Simulation summary

## Al2Zr4CN (P-3m1)
PET-MAD-S 1.6 (machine-learned potential) results
formation enthalpy: -0.99 eV/atom

## shandite-type Sn2Ni3S2 (R-3m), under 2.5 GPa pressure
PBE results
average DOS within approximately ±0.2 eV of the Fermi level: 0.557 states/eV per atom

## TaNb2 (Fd-3m)
PBEsol results
mean atomic volume: 18.1 A^3/atom

## TaWC2 (Pmm2)
PBEsol results
electron-phonon coupling strength λ: 0.661
electron mean free path λ (300 K): 3.551 nm

## B2 RhY (Pm-3m)
optB88-vdW results
computed bandgap energy: 0.00 eV

## wurtzite AlN (P63mc), at 5 GPa
PBEsol results
VRH shear modulus G: 120.0 GPa
polycrystalline Young's modulus (Hill): 304.9 GPa
stiffness matrix element C11: 401.7 GPa
stiffness matrix element C12: 158.4 GPa
stiffness matrix element C13: 126.8 GPa
observed: AlN (P63mc) at ambient pressure: shear modulus = 131 GPa, C12 = 148.5 GPa (single crystal, 300 K); AlN (wurtzite, P63mc) at ambient pressure: Young's modulus = 300 GPa (ceramic), C11 = 410 GPa (300 K), C13 = 100 GPa (300 K)

## rock-salt LiCl (Fm-3m), +2.4% biaxial strain in the (001) plane
r2SCAN results
electron effective mass m*: 0.46 m₀

## chalcopyrite GaAgTe2
LDA results
remark: doubtful: the gap is so narrow that the bands may be inverted
harmonic mean of the directional hole effective masses: 0.073 m₀

## HfTaC2 (P4/nmm)
LDA results
average DOS within approximately ±0.2 eV of the Fermi level: 0.232 states/eV per atom

## Cu2As (P4/nmm)
PET-OMAD-S (machine-learned potential) results
formation enthalpy: 0.01 eV/atom

## K2Te (Fm-3m)
r2SCAN results
remark: doubtful
harmonic mean of the directional hole effective masses: 7.775 m₀

## ScInN2 (R-3m)
PBEsol results
electron effective mass m*: 0.69 m₀

## LiZr (Pm-3m), fixed ZrRu cell
PBEsol results
average DOS within approximately ±0.2 eV of the Fermi level: 1.004 states/eV per atom
Fermi velocity averaged over the Fermi surface: 3.362 10⁵ m/s
directionally averaged bare plasma frequency: 4.761 eV
bulk resistivity × MFP, directional mean: 9.145 10⁻¹⁶ Ω m²

## HfAl3B8 (P6/mmm)
PBEsol results
formation enthalpy: -0.25 eV/atom

## WMoC2 (P-3m1)
PBEsol results
mean atomic volume: 10.3 A^3/atom

## NiAs-type CuSn, biaxial ε∥ = +1.2%, (0001) plane
PBE+D3(BJ)+SOC results
average DOS within approximately ±0.2 eV of the Fermi level: 0.317 states/eV per atom
Fermi velocity averaged over the Fermi surface: 11.17 10⁵ m/s
strain energy: 3.034 meV atom⁻¹
mean in-plane stress σ∥ (positive = tensile): 2.201 GPa